Task: estimate the DFT-HSE06 result for ordered K0.5Rb0.5TlO (Cm, no. 8).
Answer: polycrystalline transverse sound velocity 1.383 km s⁻¹ and Θ_D (elastic) 156.0 K

Q: What does HISS give for LiC2HO2 (P-1, no. 2) (ε = +3% along [100], all other strain components zero)?
A: The calculated bandgap energy is 5.3 eV.

Q: What does DFT-PBEsol give for Sr2HfTe4 (Pbam)?
A: The ΔH_f is -1.3 eV per atom.

Task: estimate the rVV10 result for SnAl2CdO6 (P-3m1, no. 164).
Answer: B_0 98 GPa

Q: What does GW (G0W0 from HSE06) give for BaSrSn2Te4 (P2/m)?
A: The calculated bandgap energy is 1.9 eV.

Q: What does DFT-PBEsol give for Li2MgZnH6 (R3)?
A: The static k value is 15.

Q: What does HISS give for RhSn2 (I4/mcm) (-1% biaxial strain in the (001) plane)?
A: The calculated bandgap energy is 0.0 eV.
When unstrained RhSn2 (C16, I4/mcm) is measured, the band gap is 0 eV (a metal, no gap).

Task: estimate the M11-L result for zincblende magnesium selenide (+2.25% (111) biaxial strain, out-of-plane dimension fixed).
Answer: calculated direct gap E_g,dir 3.178 eV
When unstrained MgSe (zincblende, F-43m) is measured, the band gap is 4.0 eV.

Q: What does DFT-r2SCAN give for CuSr2O2Br (R-3m, no. 166)?
A: The minimum optical phonon frequency ω_min at the Γ point (imaginary modes negative) is 57.59 cm-1, the directionally averaged lattice thermal conductivity κ_L at 300 K is 5.336 W/(m·K), the κ_L perpendicular to c at 300 K is 5.593 W/(m·K), the κ_L,c(300 K) is 4.823 W/(m·K) and the average κ_L at 300 K (isotopically pure) is 5.401 W/(m·K).

Task: estimate the rev-vdW-DF2 result for 3R-MoS2 (R3m) (+1% uniaxial strain along [0001]).
Answer: minimum optical phonon frequency ω_min at the Γ point (imaginary modes negative) 280.5 cm-1, directionally averaged lattice thermal conductivity κ_L at 300 K 61.45 W/(m·K), κ_L perpendicular to c at 300 K 90.93 W/(m·K), κ_L,c(300 K) 2.495 W/(m·K) and average κ_L at 300 K (isotopically pure) 72.39 W/(m·K)
In experiments on unstrained MoS2 (P63/mmc), the thermal conductivity is 50 W/(m K) (multilayer, approximate), the thermal conductivity is 50 W/(m K) (in the basal plane, bulk) and the thermal conductivity is 3.5 W/(m K) (along c, 295 K, picosecond transient thermoreflectance).

Task: estimate the DFT-PBEsol result for NiPtZr2Ge2 (P-4m2, no. 115).
Answer: B_0 154 GPa

Task: estimate the DFT-r2SCAN result for Zn3Mg3S4Se2 (P3m1, no. 156).
Answer: atomic volume 22 Å³ per atom

Q: What does DFT-PBEsol give for Sr2CrWO6 (I4/m)?
A: The D_calc is 7.169 g/cm^3, the avg. NN distance r_NN is 2.102 Å, the a-axis length is 5.498 Å, the lattice parameter c is 7.772 Å and the avg. NN distance at the Cr site (6 neighbors) is 1.944 Å.
In the lab, it shows a = 5.526, c = 7.814 Å (10 K, neutron powder diffraction).

Task: estimate the WC result for ZrPd2In (Fm-3m).
Answer: DOS near E_F (about ±0.2 eV) 0.675 states/eV per atom and ⟨v_F⟩ 4.122 10⁵ m/s

Task: estimate the DFT-r2SCAN result for CaCuGe (P-6m2).
Answer: ΔH_f -0.5 eV per atom

Task: estimate the DFT (LDA) result for Ti3VC4 (I4/mmm, no. 139).
Answer: DOS near E_F (about ±0.2 eV) 0.316 states/eV per atom

Q: What does PET-OMat-S (machine-learned potential) give for PtNiCoFe (Pmmm, no. 47)?
A: The atomic volume is 12 Å³ per atom.

Task: estimate the r²SCAN+SOC result for BiAuAs (P3m1, no. 156).
Answer: DOS near E_F (about ±0.2 eV) 0.490 states/eV per atom and ⟨v_F⟩ 7.963 10⁵ m/s

Q: What does OFR2 give for AgNa3Cl3Br (Pm-3m, no. 221)?
A: The ΔH_f is -1.5 eV per atom.

Q: What does DFT-HSE06 give for Ga3P2Sb (P-4m2, no. 115) (remark: without LO-TO splitting)?
A: The maximum zone-center phonon frequency (no LO-TO splitting) is 368 cm-1.
In the lab, Ga3P2Sb (alloy, F-43m) shows a highest zone-centre phonon of 335 cm⁻¹ (film, Raman scattering).

Task: estimate the DFT-r2SCAN result for B5As2Sb3 (Imm2, no. 44).
Answer: ΔH_f 0.2 eV per atom

Task: estimate the DFT-r2SCAN result for BiTlNa2I4Br2 (P1, no. 1).
Answer: ΔH_f -1.2 eV per atom

Task: estimate the DFT-r2SCAN result for Bi4Ga4HgTe (R3m, no. 160).
Answer: D_calc 7.319 g/cm^3, avg. NN distance r_NN 2.740 Å, a-axis length 4.520 Å, lattice parameter c 55.52 Å and avg. NN distance at the Bi site (4 neighbors) 2.762 Å

Q: What does DFT-PBEsol give for HfGe2 (Fddd)?
A: The ΔH_f is -0.5 eV per atom.